First-principles data

Formula  Space group  Method  Remark  Computed band gap Eg [eV]  experiment
Rb2PtSe2  Immm  r2SCAN+rVV10  -  1.26  -
Mg4P6N12Te  I-43m  r2SCAN  -  5.49  -
CrVF6  R-3  r2SCAN+U  -  1.83  -
RbCeTe2  R-3m  r2SCAN+rVV10  -  1.01  -
ilmenite-type TlSbO3  -  r2SCAN+rVV10  -  2.75  -
KPrF4  Pnma  r2SCAN  4f levels left out  8.10  -
Al2W3O12  Pbcn  r2SCAN  -  5.03  -
ScAlCO  P63mc  r2SCAN  -  1.51  -
Te3Se4  C2/m  r2SCAN+rVV10  -  0.00  -
rocksalt GeSe  Fm-3m  r2SCAN  -  0.00  GeSe (Pnma): band gap = 1.08 eV (powder, optical reflectance)
Gd2Ge2O7  P1  r2SCAN  -  4.07  -
BaCa2Ti2O7  I4/mmm  r2SCAN  -  2.16  -